{"compound": "tetragonal AcCo2Ge2", "space_group": "I4/mmm, No. 139", "method": "r2SCAN", "ρ_calc [g cm⁻³]": 8.76, "cohesive energy [eV per atom]": 4.61, "electronic density of states at the Fermi level N(E_F) [per eV per atom]": 0.566}
{"compound": "tetragonal PaPbSb", "space_group": "P4/nmm, No. 129", "method": "r2SCAN+rVV10", "total magnetic moment per atom [μB per atom]": 0.00}
{"compound": "triclinic Sr2CoSbO6", "space_group": "P-1, No. 2", "method": "r2SCAN+rVV10", "ΔH_f [eV per atom]": -2.30}
{"compound": "PtIn", "space_group": "C2/m", "method": "r2SCAN", "ρ_calc [g cm⁻³]": 13.65, "energy above the lowest-energy combination of other phases [meV per atom]": 54, "cohesive energy [eV per atom]": 4.61, "electronic density of states at the Fermi level N(E_F) [per eV per atom]": 0.33}
{"compound": "rhombohedral V4Al", "space_group": "R-3m, No. 166", "method": "r2SCAN", "total magnetic moment per atom [μB per atom]": 0.00}
{"compound": "ScIO5", "space_group": "P-1", "method": "r2SCAN", "ρ_calc [g cm⁻³]": 5.01, "energy above the lowest-energy combination of other phases [meV per atom]": 63, "cohesive energy [eV per atom]": 4.26}
{"compound": "orthorhombic PbLuCuSe3", "space_group": "Cmcm, No. 63", "method": "r2SCAN+rVV10", "V/N [Å3/atom]": 23.1}
{"compound": "FeNb2Se4", "space_group": "Cm", "method": "r2SCAN", "total magnetic moment per atom [μB per atom]": 0.10}
{"compound": "orthorhombic Cs10Br3Cl7", "space_group": "Cmmm, No. 65", "method": "PBE", "ρ_calc [g cm⁻³]": 1.87, "energy above the lowest-energy combination of other phases [meV per atom]": 61, "cohesive energy [eV per atom]": 2.95}
{"compound": "trigonal VMn2H2", "space_group": "P-3m1, No. 164", "method": "PBEsol", "total magnetic moment per atom [μB per atom]": 0.00}
{"compound": "Mn3CrO6", "space_group": "P1", "method": "r2SCAN+U", "V/N [Å3/atom]": 10.2}
{"compound": "trigonal KBiZn2Te4", "space_group": "P-3m1, No. 164", "method": "HSE06", "calculated E_g [eV]": 1.85}
{"compound": "HgCd2I6", "space_group": "I-42m", "method": "PBE", "ρ_calc [g cm⁻³]": 3.64, "energy above the lowest-energy combination of other phases [meV per atom]": 3, "cohesive energy [eV per atom]": 1.58}
{"compound": "monoclinic K2C2O5", "space_group": "C2, No. 5", "method": "r2SCANh", "ΔH_f [eV per atom]": -1.75}
{"compound": "orthorhombic SrLuCuTe3", "space_group": "Cmcm, No. 63", "method": "HSE06", "calculated min. direct gap [eV]": 1.58, "ρ_calc [g cm⁻³]": 6.69, "energy above the lowest-energy combination of other phases [meV per atom]": -15}
{"compound": "trigonal LiAl(CO3)2", "space_group": "P-31c, No. 163", "method": "r2SCAN", "incompressibility [GPa]": 85}
{"compound": "ramsdellite TiO2", "space_group": "Pnma", "system": "no spin", "experiment": "TiO2 (Pnma): volume = 11.43 Å³/atom (diffraction)", "method": "r2SCAN+U", "V/N [Å3/atom]": 11.4}
{"compound": "monoclinic Cu4Be3B3S10", "space_group": "C2, No. 5", "method": "PBE", "shear modulus μ [GPa]": 53, "modulus of elasticity [GPa]": 135}
{"compound": "monoclinic ZnCo(SeO3)2", "space_group": "P2_1/c, No. 14", "method": "r2SCAN+U", "ΔH_f [eV per atom]": -1.17}
{"compound": "orthorhombic LaPt4Si2", "space_group": "Cmmm, No. 65", "system": "no spin", "method": "PBE", "ρ_calc [g cm⁻³]": 13.07, "cohesive energy [eV per atom]": 5.91, "electronic density of states at the Fermi level N(E_F) [per eV per atom]": 0.94}
{"compound": "orthorhombic PdPt4Ga2Al", "space_group": "Pbam, No. 55", "method": "PBE", "ΔH_f [eV per atom]": -0.68}
{"compound": "ilmenite-type CdTiO3", "experiment": "formation enthalpy = -1231 kJ/mol (298 K, Barin's thermochemical tables)", "method": "r2SCAN", "ΔH_f [eV per atom]": -2.55}
{"compound": "L12 FePd3", "experiment": "saturation moment per atom = 1.06 μB (Cu3Au type, 300 K)", "method": "r2SCAN", "total magnetic moment per atom [μB per atom]": 1.11}
{"compound": "tetragonal Ti8CoNi9Sn8", "space_group": "P-42m, No. 111", "method": "r2SCAN", "V/N [Å3/atom]": 16.2}